Calculated properties

DFT-HSE06 gives a neutral phosphorus vacancy (site 5 of 5) in As1 Ga6 In2 P7 (space group Cm) (periodic cell with 32 atoms) a calculated widest band gap in the vicinity of the Fermi level of 0.425 eV and a calculated E<sub>LUMO</sub> − E<sub>HOMO</sub> of 0.000 eV.
DFT-HSE06 predicts that zirconium at the bismuth position in Bi6 O12 Te1 (space group R-3) (1 out of 12) has a calculated widest band gap in the vicinity of the Fermi level of 1.454 eV, a calculated E<sub>LUMO</sub> − E<sub>HOMO</sub> of 1.454 eV, a net magnetic moment of the simulation cell (spin only) of 1 μ_B and a maximum site-projected spin moment of 0.158 μ_B.
GW (G0W0@PBEsol) gives Hf1 O7 Sc2 Si1 (space group Cm) a calculated widest band gap in the vicinity of the Fermi level of 6.580 eV and a calculated E<sub>LUMO</sub> − E<sub>HOMO</sub> of 6.580 eV.
DFT-HSE06 gives sulfur at the oxygen position (site 2 of 2) in magnesium vanadium oxide Mg<sub>5</sub>VO<sub>6</sub> (space group C2/m) (1 out of 18) a calculated widest band gap in the vicinity of the Fermi level of 2.932 eV, a calculated E<sub>LUMO</sub> − E<sub>HOMO</sub> of 2.932 eV, a net magnetic moment of the simulation cell (spin only) of 9 μ_B and a maximum site-projected spin moment of 2.403 μ_B.
DSH predicts that sulfur at the nitrogen position (site 1 of 4) in Ge1 N2 O1 Si1 (space group Pc) (1 out of 16) has a calculated widest band gap in the vicinity of the Fermi level of 2.451 eV, a calculated E<sub>LUMO</sub> − E<sub>HOMO</sub> of 2.070 eV, a net magnetic moment of the simulation cell (spin only) of 1 μ_B and a maximum site-projected spin moment of 0.183 μ_B.
HSEsol gives O7 Sb2 Sr2 (space group Imma) a calculated widest band gap in the vicinity of the Fermi level of 3.175 eV and a calculated E<sub>LUMO</sub> − E<sub>HOMO</sub> of 3.175 eV. When O7 Sb2 Sr2 (Imma) is measured, the band gap is 3.86 eV (powder, UV-vis diffuse reflectance).
GW (G0W0@HSE06) predicts that SrTiO3 (space group Imma) has a calculated widest band gap in the vicinity of the Fermi level of 3.697 eV and a calculated E<sub>LUMO</sub> − E<sub>HOMO</sub> of 3.697 eV. Experimentally, SrTiO3 (perovskite, Pm-3m) has a band gap of 3.3 eV.
HISS predicts that In4Al3As4Sb3 (space group R3m) has a calculated widest band gap in the vicinity of the Fermi level of 0.292 eV and a calculated E<sub>LUMO</sub> − E<sub>HOMO</sub> of 0.292 eV.
DFT-HSE06 predicts that platinum at the copper position (site 2 of 2) in Cu3 P1 Se4 (space group Pmn2<sub>1</sub>) (1 out of 12) has a calculated widest band gap in the vicinity of the Fermi level of 0.609 eV and a calculated E<sub>LUMO</sub> − E<sub>HOMO</sub> of 0.000 eV. Measurements on undoped Cu3 P1 Se4 (Pmn21) find a band gap of 1.35 eV (optical band gap).
DD-RSH-CAM gives beta-Ge<sub>3</sub>N<sub>4</sub> (space group P6<sub>3</sub>/m) a calculated widest band gap in the vicinity of the Fermi level of 4.586 eV and a calculated E<sub>LUMO</sub> − E<sub>HOMO</sub> of 4.586 eV.
ωB97X gives H1 Ho1 O1 (space group F-43m) a calculated widest band gap in the vicinity of the Fermi level of 8.958 eV, a calculated E<sub>LUMO</sub> − E<sub>HOMO</sub> of 8.958 eV and a maximum site-projected spin moment of 3.914 μ_B.
DFT-PBEsol gives Si substituting for Al (site 1 of 2) in HgAl2S4 (space group I-4) (1 in 10) a calculated widest band gap in the vicinity of the Fermi level of 1.838 eV and a calculated E<sub>LUMO</sub> − E<sub>HOMO</sub> of 0.000 eV.
r²SCAN+rVV10 gives a neutral lead vacancy (site 1 of 3) in Pb3 Se2 Sn3 Te4 (space group Cm) (periodic cell with 36 atoms) a calculated widest band gap in the vicinity of the Fermi level of 0.411 eV and a calculated E<sub>LUMO</sub> − E<sub>HOMO</sub> of 0.000 eV.
DFT-HSE06 gives calcium at the gallium position in hexagonal GaP (1 out of 18) (remark: doubtful: the k-mesh, or the interpolation on it, may be too coarse) a calculated widest band gap in the vicinity of the Fermi level of 1.728 eV. Measurements on GaP (P63mc) find a band gap of 2.19 eV (nanostructure, film, 10 K, photoluminescence excitation).
HSE06@PBE gives a neutral cadmium antisite on the mercury site in cadmium mercury selenide Cd<sub>3</sub>HgSe<sub>4</sub> (space group Pm) (biaxial ε<sub>∥</sub> = -1.2% in (100) ({0001} in hexagonal indices), 32 atoms/cell) a calculated widest band gap in the vicinity of the Fermi level of 1.170 eV and a calculated E<sub>LUMO</sub> − E<sub>HOMO</sub> of 1.170 eV.
TPSSh gives a neutral Se interstitial in AgCuIn2Se2Te2 (space group C2) (32-atom cell) a calculated widest band gap in the vicinity of the Fermi level of 0.771 eV and a calculated E<sub>LUMO</sub> − E<sub>HOMO</sub> of 0.771 eV.
DD-RSH-CAM predicts that Ca1 O8 Te1 Zr2 (space group Cmmm) has a calculated widest band gap in the vicinity of the Fermi level of 5.541 eV and a calculated E<sub>LUMO</sub> − E<sub>HOMO</sub> of 5.541 eV.
DFT-HSE06 gives P substituting for Se (6-fold site) in CsGaSe2 (space group C2) (1 in 16) a calculated widest band gap in the vicinity of the Fermi level of 1.828 eV, a calculated E<sub>LUMO</sub> − E<sub>HOMO</sub> of 1.534 eV, a net magnetic moment of the simulation cell (spin only) of 1 μ_B and a maximum site-projected spin moment of 0.453 μ_B.
DFT-HSE06 predicts that MgCd5S6 (space group R3) has a calculated widest band gap in the vicinity of the Fermi level of 2.558 eV and a calculated E<sub>LUMO</sub> − E<sub>HOMO</sub> of 2.558 eV.
DFT-r2SCAN predicts that gold at the indium position (site 1 of 2) in monoclinic InVO<sub>4</sub> (space group C2/m) (1 out of 4) (remark: doubtful) has a calculated widest band gap in the vicinity of the Fermi level of 1.599 eV.
DD-RSH-CAM predicts that Ga substituting for In in K3InP2 (space group Ibam) (12.5% Ga) (remark: doubtful: differences from other cells or methods may come from unequal k-meshes, smearings or other settings) has a calculated widest band gap in the vicinity of the Fermi level of 1.827 eV and a calculated E<sub>LUMO</sub> − E<sub>HOMO</sub> of 1.827 eV.
DFT-PBEsol predicts that a neutral germanium antisite on the arsenic site in As2 Cs2 Ge1 (space group Ibam) (periodic cell with 30 atoms) (remark: doubtful) has a calculated widest band gap in the vicinity of the Fermi level of 0.494 eV.
DD-RSH-CAM gives a neutral native oxygen interstitial in hafnium titanium oxide Hf<sub>3</sub>TiO<sub>8</sub> (space group P-43m) (periodic cell with 24 atoms) a calculated widest band gap in the vicinity of the Fermi level of 6.064 eV and a calculated E<sub>LUMO</sub> − E<sub>HOMO</sub> of 6.064 eV.
DFT-HSE06 gives a neutral V vacancy in ScVO3 (space group Pnma) (40-atom cell) a calculated widest band gap in the vicinity of the Fermi level of 1.638 eV, a calculated E<sub>LUMO</sub> − E<sub>HOMO</sub> of 1.638 eV, a net magnetic moment of the simulation cell (spin only) of 11 μ_B and a maximum site-projected spin moment of 1.640 μ_B.